{"compound": "Nb2MoBC2", "space_group": "Cmcm", "method": "DFT (r2SCAN)", "enthalpy of formation [eV atom⁻¹]": -0.65}
{"compound": "K1 P3 Si2", "space_group": "C2/c, No. 15", "method": "DFT (r2SCAN)", "enthalpy of formation [eV atom⁻¹]": -0.44}
{"compound": "B4 Ga1 Mn4", "space_group": "Immm, No. 71", "method": "DFT (r2SCAN)", "enthalpy of formation [eV atom⁻¹]": -0.33}
{"compound": "Pt1 Y1", "space_group": "P63/mmc, No. 194", "experimental value": "Pt1 Y1 (Pnma): formation enthalpy = -208 kJ/mol (powder, direct synthesis calorimetry at 1473 K)", "method": "DFT (r2SCAN)", "enthalpy of formation [eV atom⁻¹]": -1.29}
{"compound": "Ba1 S4 Si1 Tl2", "space_group": "P21/c, No. 14", "method": "r²SCAN+rVV10", "enthalpy of formation [eV atom⁻¹]": -1.18}
{"compound": "In1 Rb3 Sb2", "space_group": "Ibam, No. 72", "method": "DFT (r2SCAN)", "enthalpy of formation [eV atom⁻¹]": -0.57}
{"compound": "ordered ZnSe0.25S0.75", "space_group": "P3m1, No. 156", "method": "r²SCAN+rVV10", "enthalpy of formation [eV atom⁻¹]": -0.93}
{"compound": "cubic CsSnCl3", "method": "r²SCAN+rVV10", "enthalpy of formation [eV atom⁻¹]": -1.70}
{"compound": "NaGa2Hf2N5", "space_group": "P63mc", "method": "DFT (r2SCAN)", "enthalpy of formation [eV atom⁻¹]": -1.21}
{"compound": "Co1 Ni1 O6 Sn2", "space_group": "R-3, No. 148", "method": "r²SCAN+U", "enthalpy of formation [eV atom⁻¹]": -1.63}
{"compound": "Cu3 Ho2 O6 Sc1", "space_group": "P63/mcm, No. 193", "method": "DFT (r2SCAN)", "enthalpy of formation [eV atom⁻¹]": -2.61}
{"compound": "Au1 S2 Tm1", "space_group": "Pnma, No. 62", "method": "DFT (r2SCAN)", "enthalpy of formation [eV atom⁻¹]": -1.51}
{"compound": "WSeS", "space_group": "Pc", "method": "vdW-DF3-opt2", "enthalpy of formation [eV atom⁻¹]": -0.73}
{"compound": "Be1 Ga2 O7 Sm2", "space_group": "P-421m, No. 113", "method": "DFT (r2SCAN)", "enthalpy of formation [eV atom⁻¹]": -2.91}
{"compound": "B34 Bi1 Hg1 Sc7 Zr11", "space_group": "P3m1, No. 156", "method": "DFT (r2SCAN)", "enthalpy of formation [eV atom⁻¹]": -0.96}
{"compound": "O3 Sn1 Zr1", "space_group": "P21/c, No. 14", "method": "hybrid DFT (HSE06)", "enthalpy of formation [eV atom⁻¹]": -2.62}
{"compound": "In1 Nb1 O6 Ra2", "space_group": "Fm-3m, No. 225", "method": "DFT (r2SCAN)", "enthalpy of formation [eV atom⁻¹]": -2.82}
{"compound": "Gd1 O6 Ta1 Ti1", "space_group": "Pna21, No. 33", "method": "DFT (r2SCAN)", "enthalpy of formation [eV atom⁻¹]": -3.46}
{"compound": "ordered Mg0.5Zn0.5Te", "space_group": "P-4m2, No. 115", "method": "r²SCAN+rVV10", "enthalpy of formation [eV atom⁻¹]": -0.76}
{"compound": "Fe1 Pr1 Si1", "space_group": "P4/nmm, No. 129", "method": "DFT (r2SCAN)", "enthalpy of formation [eV atom⁻¹]": -0.47}
{"compound": "Ti2Fe3Co8Si3", "space_group": "P4/mmm", "method": "DFT (r2SCAN)", "enthalpy of formation [eV atom⁻¹]": -0.46}
{"compound": "V5W4S", "space_group": "Cmcm", "method": "DFT (r2SCAN)", "enthalpy of formation [eV atom⁻¹]": -0.26}
{"compound": "CuAl2O4 spinel", "experimental value": "formation enthalpy = -1824 kJ/mol (powder, DSC of the reaction with CO)", "method": "DFT (r2SCAN)", "enthalpy of formation [eV atom⁻¹]": -2.51}
{"compound": "Au2 N11 Ta12", "space_group": "P63/mmc, No. 194", "method": "DFT (r2SCAN)", "enthalpy of formation [eV atom⁻¹]": -1.18}